{"formula": "Li2Sn2O5", "sg": "Ccc2", "case": "+1.5% uniaxial strain along [010]", "xc": "rigid-ion Morse (force field)", "strain energy E_s [meV atom⁻¹]": 0.508, "σ_uniaxial (tensile > 0) [GPa]": 0.706}
{"formula": "Co9PtNi2", "sg": "P4/mmm", "xc": "EAM (force field)", "lowest optical phonon frequency at Γ (imaginary shown as negative) [cm^-1]": 84.70}
{"formula": "MnVCS", "sg": "P3m1", "case": "+2.4% biaxial strain in the (0001) plane, other dimensions held", "xc": "PET-OMat-S (machine-learned potential)", "strain energy E_s [meV atom⁻¹]": 15.46, "average in-plane stress (σ_xx + σ_yy)/2 (tensile > 0) [GPa]": 8.742}
{"formula": "tetragonal SrTiO3", "sg": "I4/mcm", "case": "-1% biaxial strain in the (001) plane", "observed": "unstrained SrTiO3 (I4/mcm): electron mass 1.5 m_e (single crystal, quantum oscillations)", "xc": "GLLB-SC", "remark": "doubtful", "electron band mass [m_0]": 0.82}
{"formula": "ZrSiO4", "sg": "Cmmm", "xc": "GW (G₀W₀@PBE)", "theoretical min. direct gap [eV]": 3.103}
{"formula": "MgZn2Te3", "sg": "Cm", "case": "+3% uniaxial strain along [100], other dimensions held", "xc": "PBEsol0", "theoretical min. direct gap [eV]": 2.593}
{"formula": "Ag6MnO4", "sg": "P6_3mc", "xc": "DFT (PBE)", "remark": "doubtful", "DOS within ~0.4 eV of E_F [states/eV per atom]": 0.202}
{"formula": "rhombohedral GaLaO3", "case": "+1.2% biaxial strain in the (0001) plane", "xc": "r2SCAN meta-GGA", "lowest optical phonon frequency at Γ (imaginary shown as negative) [cm^-1]": 58.91}